Computed values

| Crystal | Symmetry | Case | Theory | Remark | Result | experiment |
|---|---|---|---|---|---|---|
| Gd2Au2In | P4/mbm | - | PBEsol | - | DOS within ~0.2 eV of E_F 0.743 states/eV per atom; shear modulus (VRH average) 33.49 GPa; Young's modulus E in the Hill approximation 88.92 GPa; elastic stiffness c11 122.5 GPa; elastic stiffness c12 66.71 GPa; elastic stiffness c13 72.35 GPa | - |
| bcc Al | - | pressurized to 10 GPa | HSEsol | - | DOS within ~0.2 eV of E_F 0.332 states/eV per atom; Fermi-surface average of v_F 18.19 10⁵ m/s | - |
| Nb6WSi | Pm-3 | - | HSEsol | - | DOS within ~0.2 eV of E_F 0.471 states/eV per atom | - |
| SrCaSn4 | P2/m | - | HSE06 | doubtful | DOS within ~0.2 eV of E_F 0.099 states/eV per atom | - |
| FeSi-type MnSi | - | - | revTPSS | - | DOS within ~0.2 eV of E_F 0.518 states/eV per atom; spin polarization near the Fermi level -64.16 %; max. atomic spin moment m_s 1.055 μ_B | ordered moment 0.4 μB (for Mn, roughly, in the limit of 0 K) |
| CuAgPtNiAl4 | Pmmm | - | rMS-RPBEl | - | DOS within ~0.2 eV of E_F 0.220 states/eV per atom | - |
| MnCo5 | Cmmm | - | r²SCAN | - | DOS within ~0.2 eV of E_F 0.648 states/eV per atom; spin polarization near the Fermi level -52.09 %; max. atomic spin moment m_s 3.264 μ_B | - |
| MnCo2In3 | P4/mmm | - | MS1 | - | DOS within ~0.2 eV of E_F 0.629 states/eV per atom; spin polarization near the Fermi level -45.34 %; max. atomic spin moment m_s 3.402 μ_B | - |
| NbCu7 | Fm-3m | on the lattice of NbCo7 | PBEsol | - | DOS within ~0.2 eV of E_F 0.936 states/eV per atom | - |
| Sb2O2Se | Immm | at 0.5 GPa | PBEsol | - | DOS within ~0.2 eV of E_F 0.082 states/eV per atom | - |
| NiSi2P3 | Imm2 | uniaxial [001] strain of +3%, laterally clamped | vdW-DF-C09 | - | DOS within ~0.2 eV of E_F 0.224 states/eV per atom | - |
| HfTa2VC3 | R3m | ε_biax = +1% in the (0001) plane | BEEF-vdW | - | DOS within ~0.2 eV of E_F 0.759 states/eV per atom; elastic strain energy 2.716 meV atom⁻¹; average in-plane stress (tensile positive) 3.727 GPa | - |
| Fe2PdAl2B2 | Cmmm | (001) biaxial strain, ε_∥ = -2.4%, ε_⊥ = 0 | PBEsol | - | DOS within ~0.2 eV of E_F 0.431 states/eV per atom; spin polarization near the Fermi level 1.14 %; max. atomic spin moment m_s 0.951 μ_B; average in-plane stress (tensile positive) -13.22 GPa | - |
| Ti2WCr2Mo | C2/m | at the lattice parameters of Zr2WCr2Mo | r²SCAN | - | DOS within ~0.2 eV of E_F 0.551 states/eV per atom | - |
| BaGe2 | P6/mmm | at the lattice parameters of BaSi2 | OFR2 | - | DOS within ~0.2 eV of E_F 0.585 states/eV per atom; Fermi-surface average of v_F 5.655 10⁵ m/s | - |
| MgSc4Co5 | P4/mmm | at the lattice parameters of MgV4Co5 | MS0 | doubtful | DOS within ~0.2 eV of E_F 0.255 states/eV per atom | - |